Simulation summary

Q: What does MACE-MPA-0 (machine-learned potential) give for AgCdYCa (F-43m)?
A: The cell volume per atom is 26.0 Å^3/atom.

Experimentally, MgSiP2 (I-42d) has a band gap of 2.34 eV (chalcopyrite, UV-vis-NIR transmittance).
Task: estimate the HSE06 result for chalcopyrite MgSiP2 (I-42d).
Answer: calculated E_g^dir 1.998 eV

Q: What does PBEsol give for Cd3Hg2Te5 (I-4m2) (remark: without LO-TO splitting)?
A: The maximum zone-center phonon frequency (no LO-TO splitting) is 153 cm^-1.

Task: estimate the r2SCAN result for Sc6NiRu2Ir3 (C2/m) (+3% uniaxial strain along [010], other dimensions held).
Answer: average nearest-neighbor distance 2.788 Å, minimum distance from Ir to its nearest neighbors 2.787 Å and first-shell Ir bond distance (max.) 2.799 Å

Task: estimate the r2SCAN result for AlNaPo2 (I4/mcm).
Answer: cell parameter a 8.508 Å, c 7.041 Å, D_calc 6.099 g/cc, average nearest-neighbor distance 2.941 Å and average distance between Po and its 2 nearest neighbours 2.748 Å

Task: estimate the SevenNet-0+D3(BJ) (machine-learned potential) result for copper metasilicate (CuSiO3) (Pmma) (+1% (001) biaxial strain, out-of-plane dimension fixed) (remark: not the ground state).
Answer: wavenumber of the lowest-lying optical phonon at the Brillouin zone centre (negative if imaginary) 50.73 cm^-1

Q: What does PET-MAD-S 1.6 (machine-learned potential) give for SnInCuMg (P3m1)?
A: The cell volume per atom is 21.9 Å^3/atom.

Q: What does PBEsol give for BiInY6O2 (Fm-3m)?
A: The cell volume per atom is 21.2 Å^3/atom.

Task: estimate the MACE-MPA-0 (machine-learned potential) result for Ag7Pd (Fm-3m) (remark: without LO-TO splitting).
Answer: maximum zone-center phonon frequency (no LO-TO splitting) 159 cm^-1

Task: estimate the PBEsol+D3 result for KLaS2 (R-3m) (+3% uniaxial strain along [1-100], other dimensions held).
Answer: strain energy 6.494 meV/atom and axial stress under uniaxial loading (tensile positive) 2.426 GPa

Task: estimate the HISS result for Hg3LiPd2Y6 (I4mm).
Answer: cell volume per atom 24.1 Å^3/atom

Q: What does PBEsol give for AlV3Nb2 (R-3m) (+2.4% (11-20) biaxial strain)?
A: The average DOS within approximately ±0.2 eV of the Fermi level is 1.015 states/eV per atom, the strain energy is 13.31 meV/atom and the average in-plane stress (tensile positive) is 5.730 GPa.